DFT results

r2SCAN+rVV10 gives orthorhombic Co2Pt intermetallic [Cmcm, no. 63] (-2.4% uniaxial strain along [100]) a V/N of 12 Å³ per atom.
r2SCAN meta-GGA gives trigonal hafnium zirconium selenide HfZr2Se6 [P-3m1, no. 164] a V/N of 24 Å³ per atom.
DFT-LDA gives cubic CsHgCl3 [Pm-3m] a V/N of 28 Å³ per atom. When it is measured, the volume is 32.20 Å³/atom (diffraction).
DFT (PBEsol) predicts that BaCa3Se4 [P4/mmm] has a V/N of 28 Å³ per atom.
PET-MAD-S 1.6 (machine-learned potential) gives AgIn5 [I4/mcm] a V/N of 25 Å³ per atom.
BEEF-vdW predicts that SrNi2Sb2 [I4/mmm] has a V/N of 22 Å³ per atom.
r2SCAN meta-GGA gives Ba2HfOS3 [Immm] a V/N of 24 Å³ per atom.
PET-OMat-S (machine-learned potential) predicts that monoclinic hafnium tantalum tungsten carbide HfTaW2C4 [C2/m, no. 12] has a V/N of 11 Å³ per atom.
EAM (force field) gives PdNiAu6 [I4/mmm] (+1% biaxial strain in the (001) plane) a V/N of 16 Å³ per atom.
SevenNet-0 (machine-learned potential) gives rhombohedral NiTiO3 (nickel titanate) [R3, no. 146] a V/N of 10 Å³ per atom. In experiments on NiTiO3 (R-3), the volume is 10.08 Å³/atom (diffraction).
DFT (PBEsol) predicts that tetragonal hafnium iron platinum antimonide Hf2FePtSb2 [I-42d, no. 122] (+2.4% biaxial strain in the (001) plane) has a V/N of 20 Å³ per atom.
r2SCAN meta-GGA gives tetragonal Ti3Fe2Pd intermetallic [P4/mmm, no. 123] (+1% biaxial strain in the (001) plane) a V/N of 14 Å³ per atom.
r2SCAN+D3(BJ) gives trigonal NbMo3Se6Te2 [P3m1, no. 156] (+1.6% biaxial strain in the (0001) plane) a V/N of 23 Å³ per atom.
rVV10 gives orthorhombic C2Cl4N3P [Cmcm, no. 63] a V/N of 19 Å³ per atom.
HSE06+D3 predicts that monoclinic SbSe2 [C2/m, no. 12] (+2% biaxial strain in the (001) plane) has a V/N of 29 Å³ per atom.
HSE06 hybrid DFT gives hexagonal lutetium oxide Lu3O [P63/mcm, no. 193] a V/N of 22 Å³ per atom.
rVV10 predicts that monoclinic Sn2H2Cl4 [P21/c, no. 14] (at 0.5 GPa) has a V/N of 24 Å³ per atom.
r2SCAN meta-GGA gives Sn2CrTe2F2 [P-4m2] (+1.5% biaxial strain in the (001) plane) (remark: not the ground state) a V/N of 24 Å³ per atom.
rev-vdW-DF2 predicts that orthorhombic tungsten vanadium carbide WV2C [Cmcm, no. 63] has a V/N of 11 Å³ per atom.
rev-vdW-DF2 gives trigonal GeSn3S7Te [P3m1, no. 156] a V/N of 23 Å³ per atom.
PET-MAD-S 1.6 (machine-learned potential) predicts that orthorhombic BaSrCa2Zn2N4 [Amm2, no. 38] has a V/N of 19 Å³ per atom.
r2SCAN+rVV10 predicts that tetragonal magnesium mercury sulfide Mg2Hg3S5 [I-4m2, no. 119] has a V/N of 24 Å³ per atom.
r2SCAN meta-GGA gives MoZn4Cd2 [I4/mmm] a V/N of 18 Å³ per atom.
rMS-RPBEl gives Pb2FeTaO6 [P4/mmm] (remark: not the ground state) a V/N of 13 Å³ per atom.
r2SCAN meta-GGA predicts that tetragonal BeHgSiSe4 [I-4, no. 82] has a V/N of 24 Å³ per atom.
MACE-MPA-0 (machine-learned potential) predicts that tetragonal TaTi3 intermetallic [I4/mmm, no. 139] (remark: doubtful: it relaxed to a cell whose proportions differ from the given one's by over 8%) has a V/N of 17 Å³ per atom.
HSE06 hybrid DFT gives tetragonal palladium bismuth telluride Pd6BiTe2 [I4mm, no. 107] a V/N of 20 Å³ per atom.
DFT (PBEsol) predicts that monoclinic zinc tungstate (+1% biaxial strain in the (010) plane) has a V/N of 11 Å³ per atom. Experimentally, unstrained ZnWO4 (P2/c) has a volume of 11.03 Å³/atom (diffraction).
HSE06 hybrid DFT gives monoclinic Ag5Se2Cl [C2/m, no. 12] a V/N of 23 Å³ per atom.
r2SCAN meta-GGA predicts that Mg2SnO4 [C2/m] (+0.75% uniaxial strain along [100]) has a V/N of 11 Å³ per atom.
HSE06 hybrid DFT gives tetragonal Ba4Zn6TlSiSn8 [I-42m, no. 121] a V/N of 27 Å³ per atom.
r2SCAN+D3(BJ) gives triclinic C14H8Fe2N6O4S4 [P-1, no. 2] a V/N of 13 Å³ per atom. Measurements on C14H8Fe2N6O4S4 (P-1) find a volume of 12.81 Å³/atom (273 K, diffraction).